Simulation summary

NbAs in I4_1md was studied in DFT-PBE, where its polycrystalline shear modulus in the Voigt-Reuss-Hill approximation equals 88.29 GPa, its Hill Young's modulus EH equals 224.2 GPa, its elastic stiffness constant C11 equals 268.1 GPa, its elastic stiffness constant C12 equals 139.7 GPa, its elastic stiffness constant C13 equals 110.9 GPa and its elastic stiffness constant C33 equals 217.8 GPa.

Within DFT-PBE, TiVWGe6 in P2 ([010] axis strained by +2.4%, remaining dimensions unchanged) is found to have an electronic DOS in a window of about ±0.2 eV centered on the Fermi energy of 0.495 states/eV per atom, a strain energy of 9.024 meV per atom and a uniaxial tensile stress (negative in compression) of 7.742 GPa.

In experiments on Sb (Pm-3m) at ambient pressure, the volume is 31.55 Å³/atom (diffraction). Within WC, Sb in Pm-3m (under 6 GPa pressure) is found to have a volume of 26.6 Å³ per atom.

CdSnW2O8 in P2 (at the lattice parameters of CdZnW2O8) was studied in DFT-PBE, where its average nearest-neighbour interatomic distance equals 1.908 Å and its mean distance d_avg of the 4 nearest atoms from the Sn site equals 2.245 Å.

Experimentally, BaSnO3 (Pm-3m) has a volume of 13.87 Å³/atom (diffraction). cubic BaSnO3 in Pm-3m was studied in DFT-PBE, where its volume equals 14.6 Å³ per atom.

LiAgF2 in Pmn2_1 was studied in DFT-PBE, where its calculated energy gap equals 1.24 eV.

SbAs in R3m was studied in r²SCAN+rVV10 (remark: doubtful), where its electronic DOS in a window of about ±0.2 eV centered on the Fermi energy equals 0.064 states/eV per atom.

NaH6SO6F in R3 was studied in DFT-PBEsol, where its direction-averaged hole mass mh (harmonic mean) equals 3.922 mₑ.

DyFeSn2 in Cmcm was studied in DFT-PBE, where its E_form equals -0.26 eV atom⁻¹.

Within CHGNet 0.3.0 (machine-learned potential), Cu2InGaSe4 in I-4 (-1.5% biaxial strain in the (100) plane) is found to have a volume of 23.8 Å³ per atom.

cubic CsPbBr3 in Pm-3m (+1.8% [001]/[110] shear strain) was studied in DFT-PBEsol, where its calculated energy gap equals 1.42 eV.

Within DFT (LDA), ordered Si0.5Ge0.25Sn0.25 in P-4m2 (uniaxial strain ε = -3% along [001]) is found to have a volume of 23.3 Å³ per atom.

Within DFT-PBEsol, Cd3S2Se in P3m1 is found to have a softest optical mode frequency at q = 0 (negative if unstable) of 34.99 cm⁻¹.

InNaSe in P4/mmm was studied in DFT (LDA), where its volume equals 29.0 Å³ per atom.

Within SevenNet-l3i5 (machine-learned potential), CrMoC in P3m1 is found to have a bulk modulus B0 of 272 GPa.

Sr2ZrSnO6 in P4/m was studied in MACE-MPA-0 (machine-learned potential), where its polycrystalline shear modulus in the Voigt-Reuss-Hill approximation equals 83.43 GPa, its Hill Young's modulus EH equals 208.8 GPa, its elastic stiffness constant C11 equals 225.1 GPa, its elastic stiffness constant C12 equals 88.50 GPa, its elastic stiffness constant C13 equals 86.89 GPa and its elastic stiffness constant C33 equals 292.8 GPa.